DFT results

crystal	symmetry	system	method	remark	result	measured
Sc3CrO6	R-3, rhombohedral	-	B3LYP	in its own antiferromagnetic order	magnetization M 0.0 Bohr magnetons per atom	-
Ag5IO6	R-3c	on the r2SCAN structure	HSE06	-	calculated min. direct gap 1.18 eV	band gap 1.4 eV (optical)
barium zinc oxysulfide (BaZnOS)	Cmcm, orthorhombic	on the r2SCAN structure	G₀W₀@HSE06	-	calculated electronic band gap 4.3 eV	band gap 3.9 eV (powder, diffuse reflectance)
MAX-phase Ti2GaN	-	-	BEEF-vdW	-	polycrystalline shear modulus G 109 GPa; isotropic Young's modulus 265 GPa; orientation-averaged Poisson's ratio 0.215; C11 295 GPa; C12 74.5 GPa; C13 96.0 GPa	-
InBr	Cmcm	-	PBE	of the electrons alone, at long wavelengths	index of refraction 2.60; Δn 0.202	-
EuIr2Si2	I4/mmm, tetragonal	-	vdW-DF3-opt2	-	V/N 17 Å³/atom	volume 16.78 Å³/atom (diffraction)
Lu5In3	P63/mcm	-	r2SCAN	-	cohesive energy E_coh 4.04 eV/atom	-
caesium silver bismuth bromide (Cs2AgBiBr6)	Fm-3m, cubic	on the r2SCAN+rVV10 structure	PBEsol with ACBN0's U's	-	calculated electronic band gap 1.9 eV	band gap 1.95 eV (double perovskite, single crystal, indirect)
fluorite-type SrCl2	Fm-3m	-	PBE	-	ΔH_f -2.5 eV/atom	formation enthalpy -828.4 kJ/mol (298 K)
barium yttrium tantalate (Ba2YTaO6)	Fm-3m, cubic	-	HSEsol	-	lattice parameter along the a axis 8.378 Å	a = 8.435 Å (diffraction)
Ni2TiIn	Fm-3m, cubic	-	PBEsol	-	ΔH_f -0.4 eV/atom	formation enthalpy -114 kJ/mol (by high-temperature direct reaction calorimetry)
LaIn3	Pm-3m, cubic	-	optB86b-vdW	-	ΔH_f -0.5 eV/atom	formation enthalpy -209 kJ/mol (AuCu3 type, 298 K, calorimetry)